MnTiN [P4/nmm] (double counting: following, bands: r2scan, kelvin: 600) was studied in r2SCAN+DMFT at 600 K, paramagnetic, where its paramagnetic DMFT band gap equals 0.0 eV, its DMFT long-time local moment along one axis in the paramagnetic state, maximum over sites equals 0.80 Bohr magnetons and its largest single-axis instantaneous local moment from dynamical mean-field theory equals 2.21 Bohr magnetons.
Na2Cd3S6 [P-4m2, #115] was studied in QSGW, where its computed bandgap energy equals 2.31 eV.
Within r2SCAN, the (10-17) facet of Y2TiO2N2 [R3m, #160] (remark: may be polar) is found to have a surface energy σ of 1.21 J m-2.
Within r2SCAN+rVV10, InAl2As3 [Cc] is found to have a volume of 24.3 Å³ per atom.
Within r2SCAN, La2Ru2RhGe [C2/m, #12] is found to have a density of 9.59 g/cm3, an atomisation energy per atom of 5.52 eV per atom and a DOS at the Fermi level of 0.584 per eV per atom.
NaCl-type RaO was studied in r2SCAN, where its density equals 8.54 g/cm3 and its atomisation energy per atom equals 4.68 eV per atom.
Within derived from r2SCAN and from the RPA on the volume (on r2SCAN's orbitals), AgAlI4 [I-4, #82] is found to have a relative shrinkage in the random-phase approximation (RPA) of 6.9 %.
Within r2SCAN, VPt2Al3 [Pmma, #51] is found to have a site magnetic moment (max.) of 2.07 Bohr magnetons, a saturation magnetic polarisation Js of 0.00 T, a Fermi-level spin polarization magnitude of 0.00 % and a lowest energy among non-FM spin configurations, referenced to FM of -127 meV per magnetic atom.
PdRu2O4 [Ima2, #46] was studied in r2SCAN (remark: the magnetic order is undecided), where its site magnetic moment (max.) equals 0.75 Bohr magnetons, its saturation magnetic polarisation Js equals 0.00 T and its Fermi-level spin polarization magnitude equals 0.00 %.
The (21-30) surface of TaMnFe3Ge [P63mc] was studied in r2SCAN+rVV10, where its electron work function equals 4.25 eV.
PtGa2SiS6 [P-1] was studied in r2SCAN+rVV10, where its density equals 4.36 g/cm3, its energy above the convex hull of competing phases equals 33 meV per atom and its atomisation energy per atom equals 4.25 eV per atom.
MnTiF6 [R-3] was studied in r2SCAN+U, where its site magnetic moment (max.) equals 4.25 Bohr magnetons, its saturation magnetic polarisation Js equals 0.00 T and its lowest energy among non-FM spin configurations, referenced to FM equals -1 meV per magnetic atom.
Ir3O5 [Pmma, #51] was studied in r2SCAN (remark: the magnetic order is undecided), where its site magnetic moment (max.) equals 0.15 Bohr magnetons, its saturation magnetic polarisation Js equals 0.01 T, its Fermi-level spin polarization magnitude equals 5 % and its lowest energy among non-FM spin configurations, referenced to FM equals 0.0 meV per magnetic atom.
Ti3V2MoB12 [P6/mmm] was studied in r2SCAN, where its density equals 5.25 g/cm3, its energy above the convex hull of competing phases equals 27 meV per atom, its atomisation energy per atom equals 6.60 eV per atom and its DOS at the Fermi level equals 0.31 per eV per atom.
Within r2SCAN, Sr5O4 [P-3m1, #164] is found to have a site magnetic moment (max.) of 0.07 Bohr magnetons, a saturation magnetic polarisation Js of 0.00 T, a Fermi-level spin polarization magnitude of 8 % and a lowest energy among non-FM spin configurations, referenced to FM of 10 meV per magnetic atom.
β-V2N [P-31m, #162] was studied in r2SCAN, where its modulus of rigidity (G) equals 151 GPa and its elastic modulus equals 385 GPa.
Within r2SCAN, Sr2MoO5 [P21/c, #14] is found to have a volume of 13.8 Å³ per atom.
LuScFe8B2 [P6/mmm, #191] was studied in r2SCAN, where its enthalpy of formation equals -0.19 eV per atom.
Mn2PtN [P63/mmc] was studied in r2SCAN, where its site magnetic moment (max.) equals 3.34 Bohr magnetons, its saturation magnetic polarisation Js equals 0.00 T, its Fermi-level spin polarization magnitude equals 0.00 % and its lowest energy among non-FM spin configurations, referenced to FM equals -253.6 meV per magnetic atom.
CaLaHfB3N6 [P-1] was studied in r2SCAN+rVV10, where its density equals 5.96 g/cm3, its energy above the convex hull of competing phases equals 113 meV per atom and its atomisation energy per atom equals 6.59 eV per atom.
Within r2SCAN, the (221) surface of MnFe2Ru [P4/mmm] is found to have an electron work function of 4.37 eV.
Mg2Nb3W5 [R-3m] was studied in r2SCAN, where its volume equals 17.2 Å³ per atom.
Within HSE06+D3, C24H20O2N8S16 [P-1, #2] is found to have a magnetization M of 0.00 μB per atom.
MnFeHfN3 [P21/m, #11] was studied in r2SCAN, where its site magnetic moment (max.) equals 3.51 Bohr magnetons, its saturation magnetic polarisation Js equals 0.00 T, its Fermi-level spin polarization magnitude equals 0.00 % and its lowest energy among non-FM spin configurations, referenced to FM equals -197 meV per magnetic atom.
Na2MgSc2Te5 [P3m1, #156] was studied in r2SCAN+rVV10, where its enthalpy of formation equals -1.32 eV per atom.
Within r2SCAN+U+rVV10, CuCoVO4 [R3] (remark: the magnetic order is undecided) is found to have a magnetization M of 0.00 μB per atom.
Cu5FeGa6O13 [P-6m2] was studied in r2SCAN+U, where its site magnetic moment (max.) equals 3.54 Bohr magnetons, its saturation magnetic polarisation Js equals 0.00 T and its lowest energy among non-FM spin configurations, referenced to FM equals -195 meV per magnetic atom.
In the lab, ZrO2 (P21/c) shows a formation enthalpy of -1097 kJ/mol (298 K, NIST-JANAF thermochemical tables). Within r2SCAN, ZrO2 [P21/m, #11] (non-spin-polarized) is found to have an enthalpy of formation of -3.72 eV per atom.
Within r2SCAN, SrCuIn5 [P4mm, #99] is found to have an enthalpy of formation of -0.30 eV per atom.
Within r2SCAN, YFeScCrN4 [Cmmm, #65] is found to have an enthalpy of formation of -1.24 eV per atom.
CoAl2TiO6 [R-3m, #166] was studied in r2SCAN+U, where its density equals 3.83 g/cm3, its energy above the convex hull of competing phases equals 204 meV per atom and its DOS at the Fermi level equals 0.18 per eV per atom.
BiIrO3 [Pnma] was studied in r2SCAN+rVV10, where its enthalpy of formation equals -0.98 eV per atom.